Task: estimate the PET-OMat-S (machine-learned potential) result for orthorhombic Sn3PbSi2 (space group Imm2) ((100) in-plane biaxial strain of +1.2%).
Answer: volume 32.3 Å³/atom

Q: What does PET-OMat-S (machine-learned potential) give for orthorhombic ZrS2 (zirconium disulfide) (space group Pbca)?
A: The volume is 20.2 Å³/atom.

Task: estimate the DFT-PBEsol result for WCu (space group P63/mmc).
Answer: volume 14.8 Å³/atom

Task: estimate the DFT-PBEsol result for monoclinic CdZn2Te3 (space group Cc) ((001) in-plane biaxial strain of +0.75%).
Answer: volume 30.1 Å³/atom

Q: What does r²SCAN+D3(BJ)-ATM give for Hf2ZrTe4SSe (space group Cm)?
A: The volume is 29.1 Å³/atom.

Task: estimate the r²SCAN+D3(BJ)-ATM result for cubic HgO (mercuric oxide) (space group Pm-3n).
Answer: volume 21.6 Å³/atom
In the lab, HgO (Imm2) shows a volume of 16.13 Å³/atom (diffraction).

Task: estimate the SevenNet-0 (machine-learned potential) result for tetragonal InAl2NAs2 (space group I-4m2) ((001) in-plane biaxial strain of +2%).
Answer: volume 19.5 Å³/atom

Q: What does DFT (r2SCAN) give for trigonal BaLaZnIn3 (space group P3m1)?
A: The volume is 30.0 Å³/atom.